Q: What does PET-OMat-S (machine-learned potential) give for hexagonal Ga4LaTi [P6/mmm, no. 191]?
A: The B_0 is 76 GPa.

Task: estimate the SevenNet-l3i5 (machine-learned potential) result for monoclinic AsPb2S6Ta [C2/m, no. 12].
Answer: B_0 61 GPa

Task: estimate the PBE+D3(BJ) result for trigonal GeSSe [P3m1, no. 156].
Answer: B_0 39 GPa

Q: What does PET-OMAD-S (machine-learned potential) give for cubic Mo6PtTi [Pm-3, no. 200]?
A: The B_0 is 244 GPa.

As measured, unstrained InP (F-43m) has a bulk modulus of 72.7 GPa.
Q: What does CHGNet 0.3.0 (machine-learned potential) give for hexagonal indium phosphide [P63mc, no. 186] (in the unit cell of InAs)?
A: The B_0 is 31 GPa.

Q: What does rVV10 give for MnI2 [C2/m]?
A: The B_0 is 22 GPa.

In experiments on SnSe (alpha-SnSe, GeS type, orthorhombic Pnma), the bulk modulus is 31.1 GPa (synchrotron powder XRD in DAC).
Task: estimate the r2SCAN result for rocksalt tin selenide.
Answer: B_0 54 GPa

Task: estimate the SevenNet-l3i5 (machine-learned potential) result for hexagonal CoCu [P-6m2, no. 187].
Answer: B_0 199 GPa

When Ir (Fm-3m) is measured, the bulk modulus is 355 GPa (fcc, 300 K).
Q: What does PBE give for fcc iridium [Fm-3m, no. 225]?
A: The B_0 is 351 GPa.

Task: estimate the PBE result for HgMg2SeTe2 [I-4m2] (on the lattice of HgCd2SeTe2).
Answer: B_0 29 GPa

Q: What does PET-OMat-S (machine-learned potential) give for orthorhombic C4Cr3V [Pmmm, no. 47]?
A: The B_0 is 274 GPa.

In the lab, VBr2 (P-3m1) shows a bulk modulus of 23.9 GPa.
Task: estimate the PBE+D3(BJ) result for trigonal vanadium(II) bromide [P-3m1, no. 164] (remark: not the ground state).
Answer: B_0 25 GPa

Task: estimate the r2SCAN result for cubic Ca3O4Ta [Pm-3m, no. 221].
Answer: B_0 152 GPa

Q: What does Stillinger-Weber (force field) give for ZnHgSTe [R3m]?
A: The B_0 is 65 GPa.

Q: What does MACE-MPA-0 (machine-learned potential) give for orthorhombic ORbScSe [Pmm2, no. 25] (remark: doubtful: it relaxed to a cell whose proportions differ from the given one's by over 8%)?
A: The B_0 is 38 GPa.

Task: estimate the PBEsol result for rhombohedral PbSSeSn [R3m, no. 160].
Answer: B_0 57 GPa

When Ti (hcp, P63/mmc) is measured, the bulk modulus is 107 GPa (polycrystal).
Task: estimate the PBE result for Ti [Fm-3m].
Answer: B_0 109 GPa

Q: What does MACE-MPA-0 (machine-learned potential) give for tetragonal AlN2Y [P4/mmm, no. 123]?
A: The B_0 is 169 GPa.

Task: estimate the PET-OMAD-S (machine-learned potential) result for orthorhombic Si2VZr [Pmc21, no. 26].
Answer: B_0 152 GPa

As measured, MgO (Fm-3m) has a bulk modulus of 162 GPa (300 K).
Q: What does PBEsol give for tetragonal magnesium oxide [P42/mnm, no. 136]?
A: The B_0 is 110 GPa.

Q: What does PBEsol give for tetragonal InN2Sc [P4/mmm, no. 123]?
A: The B_0 is 194 GPa.

Task: estimate the PET-MAD-S 1.6 (machine-learned potential) result for In2GaSb3 [P3m1].
Answer: B_0 44 GPa

Q: What does PET-MAD-S 1.6 (machine-learned potential) give for tetragonal Pb2Te3Zn [I4/mmm, no. 139]?
A: The B_0 is 33 GPa.

Q: What does PET-MAD-S 1.6 (machine-learned potential) give for monoclinic ITa2 [C2/m, no. 12]?
A: The B_0 is 112 GPa.